Computed values

Q: What does B3LYP give for monoclinic BeAlSiO4(OH) (No. 14)?
A: The volume is 8.8 Å³ per atom.
Experimentally, it has a volume of 8.67 Å³/atom (diffraction).

Task: estimate the hybrid DFT (HSE06) result for cubic Y3Ga5O12 (No. 230).
Answer: volume 11.6 Å³ per atom
In experiments on Y3Ga5O12 (Ia-3d), the volume is 11.55 Å³/atom (diffraction).

Q: What does r2SCAN0 give for trigonal EuZn2P2 (No. 164)?
A: The volume is 20.2 Å³ per atom.

Task: estimate the OFR2 result for α-GaF3.
Answer: volume 11.4 Å³ per atom
Experimentally, GaF3 (R-3c) has a volume of 11.77 Å³/atom (293 K, diffraction).

Task: estimate the RPBE result for Cu2CoSnS4 (I-42m).
Answer: volume 20.5 Å³ per atom
In the lab, Cu2CoSnS4 (I-42m) shows a volume of 19.63 Å³/atom (diffraction).

Q: What does hybrid DFT (HSE06) give for bowieite (Rh2S3)?
A: The volume is 15.5 Å³ per atom.
Measurements on Rh2S3 (Pbcn) find a volume of 15.54 Å³/atom (diffraction).

Q: What does revPBE give for hcp Tc?
A: The volume is 14.6 Å³ per atom.
In experiments on it, the volume is 14.30 Å³/atom (diffraction).

Task: estimate the BLYP result for tetragonal Nb5Si3 (No. 140).
Answer: volume 16.9 Å³ per atom
In experiments on it, the volume is 16.03 Å³/atom (diffraction).

Q: What does DFT (r2SCAN) give for Bi2CdS4 (C2/m)?
A: The volume is 25.1 Å³ per atom.

Q: What does MS2 give for Hf2InC MAX phase (P63/mmc)?
A: The volume is 17.2 Å³ per atom.

Task: estimate the optB86b-vdW result for cubanite (CuFe2S3) (No. 62).
Answer: volume 17.6 Å³ per atom
In the lab, it shows a volume of 18.65 Å³/atom (diffraction).

Q: What does PBE+U give for trigonal Mn2ZnAs2 (No. 164)?
A: The volume is 20.4 Å³ per atom.
Experiment gives it a volume of 19.13 Å³/atom (diffraction).